{"formula": "InSb-I", "xc": "GGA-PBEsol", "modulus of rigidity (Hill average) [GPa]": 20.07, "Young's modulus (Voigt–Reuss–Hill average) [GPa]": 51.78, "elastic stiffness constant C11 [GPa]": 59.12, "elastic stiffness constant C12 [GPa]": 32.04, "elastic stiffness constant C44 [GPa]": 26.13, "Hill-averaged Poisson ratio": 0.290, "expt.": "shear modulus = 23 GPa (isotropic average), Young's modulus = 61.9 GPa (zincblende, isotropic polycrystal average), C11 = 67.2 GPa (zincblende, 298 K), C12 = 37.35 GPa (zincblende, 298 K), C44 = 30.2 GPa (ZnS type, single crystal, adiabatic), Poisson's ratio = 0.298 (isotropic average of measured elastic constants)"}
{"formula": "TiNbO4", "sg": "P2_1/c, No. 14", "case": "on the lattice of AlNbO4", "xc": "GGA-PBE", "mean NN distance [Å]": 1.965, "average Ti-site bond length (6 nearest neighbors) [Å]": 1.971}
{"formula": "Ni3Zn3Sn2", "sg": "Pmm2, No. 25", "case": "+2% uniaxial strain along [001], other dimensions held", "xc": "GGA-PBE", "mean NN distance [Å]": 2.570, "shortest Ni–neighbor distance in the first coordination shell [Å]": 2.488, "largest Ni–ligand distance in the first coordination shell [Å]": 3.330}
{"formula": "BiSb3Se6", "case": "sheet", "xc": "RPBE", "formation energy from the elements [eV/atom]": -0.3}
{"formula": "wurtzite AlN", "sg": "P63mc", "case": "+0.8% uniaxial strain along [11-20]", "xc": "GGA-PBEsol", "low-frequency dielectric constant": 9, "expt.": "unstrained AlN (P63mc): static permittivity = 8.9 (at 1 GHz)"}
{"formula": "cubic AlAs", "case": "-4.5% biaxial strain in the (001) plane", "xc": "GGA-PBE", "E_strain [meV/atom]": 35.09, "half-trace of the in-plane stress tensor (compression negative) [GPa]": -5.556}
{"formula": "ordered Ga0.5Al0.5As", "sg": "P3m1, No. 156", "xc": "GGA-PBE", "cell volume per atom [A^3/atom]": 24}
{"formula": "KBe2BO3F2", "sg": "R32", "case": "started as R32", "xc": "DFT-LDA", "calculated lowest direct band-gap energy E_dir [eV]": 5.969, "expt.": "optical gap = 9.7 eV (7 K, lowest)"}